Computed values

- Al$_3$PSb$_2$ in P3m1, No. 156: DFT (r2SCAN) atomic volume 26.3 Å3/atom
- La$_2$S$_3$ in Pnma, No. 62, +1% biaxial strain in the (001) plane: DFT-LDA lattice parameter a 7.500 Å, cell parameter along the b axis 4.133 Å, c-axis lattice parameter 15.38 Å, mass per unit volume 5.211 g/cm3, avg. NN distance r$_{NN}$ 2.855 Å, shortest center-to-vertex distance in the La coordination polyhedron 2.841 Å [observed: La2S3 (Pnma): a = 7.66, b = 4.22, c = 15.95 Å (diffraction, on the paper's own axes); unstrained La2S3 (α, Pnma): density = 4.9 g/cm³ (pycnometry)]
- LaFeO3 in R3m: PET-OMat-S (machine-learned potential) atomic volume 12.6 Å3/atom [observed: LaFeO3 (Pnma): volume = 12.11 Å³/atom (diffraction)]
- Ba2BiTaO6 in I4/m, +1.2% uniaxial strain along [001]: HSE06@PBE calculated direct band gap 3.841 eV [observed: Ba2BiTaO6 (R-3): band gap = 3.2 eV (film, 40 nm, optical absorption)]
- CuZrWO$_6$ in P4$_2$nm, No. 102: PET-OMat-S (machine-learned potential) (remark: without LO-TO splitting) maximum zone-center phonon frequency (no LO-TO splitting) 798 cm^-1
- In$_2$GeSiO$_7$ in Cm, No. 8, +6.75% shear strain between [001] and [010]: HSE06@PBE calculated E$_{gap}$ 4.21 eV
- As2PCl in P3m1: MACE-MPA-0 (machine-learned potential) (remark: doubtful: it includes the strain energy of another functional's geometry) formation enthalpy -0.02 eV/atom
- PbGePAs in R3m: PET-MAD-S 1.6+D3(BJ) (machine-learned potential) atomic volume 29.4 Å3/atom